Benchmark for orthorhombic MnP (Pnma)

Band gap. Calculations give 0.00 eV with rVV10, 0.00 eV with DFT-r2SCAN, 0.00 eV with DFT-PBE, 0.00 eV with r2SCAN+rVV10 and 0.00 eV with MS2. Measurements give 0 eV (a metal, no gap).

Net moment. Calculations give 0 μB/atom with r2SCAN+rVV10, 0.683 μB/atom with rVV10, 0.696 μB/atom with DFT-PBE, 0.689 μB/atom with DFT-PBEsol, 0.729 μB/atom with MS2, 0.645 μB/atom with DFT (LDA) and 0 μB/atom with DFT-r2SCAN. Experiment gives 0.6 μB (saturation moment per atom, B31, 2S per Mn from saturation magnetization) and 0.65 μB (saturation moment per atom, MnP type, saturation magnetisation).

Density. Calculations give 5.85 g/cm³ with r2SCAN+rVV10, 5.78 g/cm³ with DFT-r2SCAN and 5.958 g/cm³ with DFT-PBE. In the lab it is 5.706 g/cm³ (X-ray), 5.71 g/cm³ and 5.776 g/cm³ (X-ray).